First-principles data

## MoFe2Rh (I4/mmm, tetragonal)
BEEF-vdW results
remark: doubtful
mean atomic volume: 13.3 Å³ per atom

## RuB (P63/mmc, hexagonal)
PET-OMat-S (machine-learned potential) results
mean atomic volume: 10.2 Å³ per atom

## Ba4N2HBr (R-3m, rhombohedral), -1.5% biaxial strain in the (0001) plane
DFT (PBEsol) results
mean atomic volume: 25.1 Å³ per atom

## Ba2Al3GaTe8 (P-42m, tetragonal)
r2SCAN meta-GGA results
mean atomic volume: 36.0 Å³ per atom

## Ag2In (Cmcm)
HISS results
mean atomic volume: 19.1 Å³ per atom

## Ga3PAs2 (P3m1, trigonal)
DFT (PBEsol) results
mean atomic volume: 21.8 Å³ per atom

## Cu3Au-type MnNi3, +0.8% biaxial strain in the (001) plane
TM results
mean atomic volume: 11.0 Å³ per atom
measured: unstrained MnNi3 (Pm-3m): volume = 11.60 Å³/atom (diffraction)

## WN (Pm-3m, cubic), +2% biaxial strain in the (001) plane
MACE-MPA-0 (machine-learned potential) results
mean atomic volume: 12.1 Å³ per atom
measured: unstrained WN (P-6m2): volume = 10.23 Å³/atom (diffraction)

## AuAgO2 (Pmna, orthorhombic)
HSE06 hybrid DFT results
mean atomic volume: 14.9 Å³ per atom

## ZnGaAsS (R3m, rhombohedral)
r2SCAN+D3(BJ)-ATM results
mean atomic volume: 21.0 Å³ per atom

## Ir2PbGe (P-6m2, hexagonal)
HISS results
mean atomic volume: 18.1 Å³ per atom

## AlBNAs (R3m, rhombohedral), -1% biaxial strain in the (11-20) plane
r2SCAN meta-GGA results
mean atomic volume: 12.2 Å³ per atom

## GdScO2 (R-3m, rhombohedral), at 4 GPa
SCAN+rVV10 results
mean atomic volume: 16.6 Å³ per atom

## Nb3Rh (Fm-3m, cubic)
MACE-MPA-0 (machine-learned potential) results
mean atomic volume: 17.1 Å³ per atom
measured: Nb3Rh (Pm-3n): volume = 16.73 Å³/atom (diffraction)

## SrNiSi2 (R3m, rhombohedral)
WC results
mean atomic volume: 19.1 Å³ per atom

## Ga5N3Sb2 (R3m, rhombohedral)
HSE06 hybrid DFT results
mean atomic volume: 17.0 Å³ per atom

## NbMnAl2 (Imm2)
DFT (PBEsol) results
mean atomic volume: 13.9 Å³ per atom

## TiIrAgCu (F-43m, cubic)
r2SCAN meta-GGA results
mean atomic volume: 14.6 Å³ per atom

## MgAl2B6 (P6/mmm, hexagonal)
HSE06 hybrid DFT results
mean atomic volume: 8.7 Å³ per atom

## NaZnSeH (R-3m, rhombohedral)
PET-OMat-S+D3(BJ) (machine-learned potential) results
mean atomic volume: 17.7 Å³ per atom

## Pt5SiAs (P4/mmm)
MACE-MPA-0 (machine-learned potential) results
mean atomic volume: 15.9 Å³ per atom

## ScInN2 (Pmma)
DFT (PBEsol) results
mean atomic volume: 13.9 Å³ per atom

## Tl3Ga3S3Te2Se (P31m, trigonal)
DFT-LDA results
mean atomic volume: 26.5 Å³ per atom

## Mn2FeSi3 (Cmmm, orthorhombic)
SevenNet-0 (machine-learned potential) results
mean atomic volume: 13.8 Å³ per atom